Calculated properties

r2SCAN, against HSE06's band edges run on orthorhombic inverse perovskite Ca3GeO (Pnma), hydrogen interstitial finished: donor depth below E_c = 0.10 eV, depth ΔE of the deepest defect level from the closer of E_c and E_v = 0.10 eV, acceptor energy level E_A measured from the top of the valence band = 0.58 eV, formation energy of H_i⁺ at the VBM = 0.91 eV
r2SCAN run on InZr2N3 (P-3m1) finished: calculated smallest direct band-gap energy E_g,dir = 0.95 eV
r2SCAN run on Mn3Nb8O16 (Pmna), species: O2 finished: exothermicity of the O2 uptake reaction = 7.71 eV per molecule, gravimetric O2 uptake in the first step = 6.9 %
Boltzmann equation in PET-MAD, on a structure that the potential relaxed and DFT didn't run on ordered Ta2.5Nb0.5Ir2PtAl2Sb (C222), temperature: 300 finished: average lattice thermal conductivity at 300 K from the Boltzmann transport equation with a machine-learned potential = 16.38 W/m·K, BTE-calculated κ_latt in the direction of easiest heat flow at 300 K (ML interatomic potential) = 18.64 W/m·K, min. principal κ_L (300 K, BTE, MLIP) = 12.42 W/m·K, MLIP-based Boltzmann-transport lattice thermal conductivity anisotropy (highest/lowest direction) at 300 K = 1.50, direction-averaged LTC in the isotopically pure limit at 300 K (MLP-based phonon BTE) = 16.45 W/m·K, mean relative phonon linewidth at 300 K (BTE, machine-learning potential) = 0.33 %
r2SCAN+rVV10 run on RaPb2TeSe2 (P-3m1), (12-32) surface plane finished: specific surface energy = 0.45 J/m2
r2SCAN run on Ge2TeSe (R3m), (10-14) surface finished: specific surface energy = 0.20 J/m2
r2SCAN run on Y4GeS4 (C2/m) finished: shear modulus μ = 38 GPa, Young's modulus = 95 GPa
r2SCAN run on NbGe2 (Pnma) finished: calculated bandgap = 0.00 eV [expt.: NbGe2 (P6222): band gap 0 eV (a metal, no gap)]
r2SCAN+rVV10 run on CdIn2S4 (Fd-3m) finished: formation energy from the elements = -0.82 eV atom⁻¹
r2SCAN+rVV10 run on Pr32RuBi15Sb15Te (Pm-3m) (remark: 4f moments left out) finished: total magnetic moment per atom = 0.00 μB per atom
r2SCAN run on Ba6Ti3Te2O18 (Cm), (112) surface plane finished: specific surface energy = 0.90 J/m2
r2SCAN run on LiLaCuAl (F-43m), (100) surface finished: specific surface energy = 0.90 J/m2
HSE06 run on NaYSnO4 (Pnma) finished: calculated bandgap = 4.60 eV
G0W0 from r2SCAN (with r2SCAN's spin-orbit coupling added) run on ordered Na0.5Li0.5BiSe2 (R-3m) finished: calculated minimum direct band gap (G0W0+SOC) = 1.21 eV, lowest direct bandgap relative to the fundamental bandgap (one-shot GW with spin-orbit interaction) = 0.02 eV
r2SCAN run on HfNb11N20 (Pm), (20-1) surface plane finished: specific surface energy = 1.13 J/m2
r2SCAN run on Ag3Ga3W2O12 (Ia-3d) finished: ρ_calc = 7.26 g/cm3, formation energy with respect to competing phases = 99 meV/atom, cohesive energy of the solid = 5.04 eV atom⁻¹
r2SCAN run on YZrBe2Si2 (P-3m1) finished: ρ_calc = 4.42 g/cm3, formation energy with respect to competing phases = 10 meV/atom, cohesive energy of the solid = 5.19 eV atom⁻¹, density of states at the Fermi level = 0.30 per eV per atom
r2SCAN run on RhSnCl5 (P212121), (010) surface plane finished: specific surface energy = 0.02 J/m2
r2SCAN run on Ti7MoN8 (Amm2) finished: total magnetic moment per atom = 0.00 μB per atom
r2SCAN+rVV10 run on In3SbS6 (P21/m) finished: cell volume per atom = 23.0 A^3/atom
r2SCAN run on GdBi15O16(SO3)8 (P1) (remark: the magnetic order is undecided) finished: total magnetic moment per atom = 0.11 μB per atom
r2SCAN+U run on VSbO5 (P212121) finished: bulk modulus K = 71 GPa
r2SCAN run on ZnB6N6 (Cm) finished: formation energy from the elements = -1.18 eV atom⁻¹
r2SCAN run on IrGe2 (I41/acd) finished: cell volume per atom = 16.4 A^3/atom
HSE06 run on Mg2CdO3 (C2/m) finished: calculated smallest direct band-gap energy E_g,dir = 4.13 eV, calculated band gap with SOC = 3.64 eV
HSE06 run on Bi3CrGeVO12 (P21/m) finished: calculated bandgap = 2.99 eV
r2SCAN+rVV10 run on ordered In0.75Ga0.25Bi (P-43m) finished: total magnetic moment per atom = 0.00 μB per atom
r2SCAN+rVV10 run on Bi26MnThAsSe18S2 (P1) (remark: the magnetic order is undecided) finished: maximum on-site magnetic moment = 4.42 μ_B, saturation magnetisation μ_0M_s = 0.04 T, absolute spin polarisation at the Fermi level = 4 %, lowest energy among non-FM spin configurations, referenced to FM = 0.0 meV per magnetic atom
r2SCAN run on HfNi4As2 (P42/mnm) finished: total magnetic moment per atom = 0.00 μB per atom
r2SCAN+rVV10 run on Ca2Cd2As2Se (R-3m) finished: formation energy from the elements = -1.19 eV atom⁻¹
r2SCAN+rVV10 run on ordered Mg0.5Hg0.5Te (R3m), neutral tellurium vacancy finished: vacancy-induced change in total magnetic moment = 0.00 μ_B
r2SCAN run on Li2NH (Pnma), (011) surface plane finished: specific surface energy = 0.19 J/m2